DFT results

With PET-OMat-S (machine-learned potential), we obtain for C15 CaAl<sub>2</sub> [#227] a volume of 21.5 A^3/atom. In the lab, CaAl2 (Fd-3m) shows a volume of 21.49 Å³/atom (diffraction).
With DFT-PBE, we obtain for IrPtCo<sub>2</sub>Si<sub>4</sub> [#6] (1/1 superlattice) a volume of 13.3 A^3/atom.
With DFT-PBE, we obtain for NiPtFe<sub>2</sub> [#123] (3/3 superlattice) a volume of 12.7 A^3/atom.
With EAM (force field), we obtain for Co<sub>2</sub>PdPtNi<sub>2</sub> [#156] (1/1 superlattice) a volume of 12.4 A^3/atom.
With DFT-PBEsol, we obtain for ScAlB2N4 [P3m1] (1 + 1 superlattice) a volume of 9.0 A^3/atom.
With DFT-PBE, we obtain for SnGeC<sub>2</sub> [#186] a volume of 14.3 A^3/atom.
Calculations on indium gallium aluminum phosphide (InGaAl2P4) [R3m] (m/n superlattice, m = 1, n = 1) with SevenNet-l3i5 (machine-learned potential) yield a volume of 22.1 A^3/atom.
Calculations on ScTaRu<sub>2</sub> [#225] with SevenNet-l3i5 (machine-learned potential) yield a volume of 16.2 A^3/atom.
With DFT-r2SCAN, we obtain for Nb [#229] a volume of 17.9 A^3/atom. In the lab, it shows a volume of 18.07 Å³/atom (diffraction).
Calculations on ZnCdTe<sub>2</sub> [#156] (1/1 superlattice) with Stillinger-Weber (force field) yield a volume of 31.0 A^3/atom.
Calculations on zinc-blende GaN [#216] with DFT-PBEsol yield a volume of 11.4 A^3/atom. In the lab, GaN (P63mc) shows a volume of 11.52 Å³/atom (diffraction).
With r2SCAN+D3(BJ), we obtain for TaWS<sub>2</sub>Se<sub>2</sub> [#6] a volume of 20.1 A^3/atom.